tetragonal Mg2Rh2PdZn5 (P4/mbm) by r2SCAN meta-GGA => mean Bader charge on magnesium atoms 1.57 e, mean Bader charge on rhodium atoms -1.42 e, mean Bader charge on palladium atoms -0.59 e, mean Bader charge on zinc atoms 0.06 e
orthorhombic SrAu5Ga2 (Immm) by r2SCAN meta-GGA => plasma frequency ω_p 5.24 eV, Fermi-surface rms average of v_F 7.80 ×10⁵ m/s, ρ_0λ product 14.7 ×10⁻¹⁶ Ω m², plasma frequency along the direction where it is lowest 4.65 eV, maximum Drude plasma frequency 5.63 eV, resistivity–mean free path product along the best axis 12.5 ×10⁻¹⁶ Ω m²
rhombohedral CeMn2SnO6 (R3) by r2SCAN+U => magnetic moment at the Ce site 0.05 μB
triclinic C18H14N8 (P-1) by r2SCAN meta-GGA => band gap E_g neglecting spin-orbit coupling (r2SCAN) 3.40 eV
Ca3Pd4In7 (C2/m) by r2SCAN meta-GGA => reflectance at 450 nm 61 %, reflectance at 550 nm 69 %, reflectance at 633 nm 71 %, reflectance at 650 nm 71 %
hexagonal UGa2 (P6/mmm) by r2SCAN meta-GGA => atomic volume 21.3 Å^3/atom [experiment: volume 20.52 Å³/atom (diffraction)]
monoclinic K2CeSe3 (C2/m) by r2SCAN+rVV10 => computed min. direct gap 1.30 eV
rhombohedral LaRhPd2Ga4 (R-3m) by r2SCAN meta-GGA => width of the hyperbolic region 0.00 eV, average imaginary part of the interband relative permittivity (800–2500 nm) 35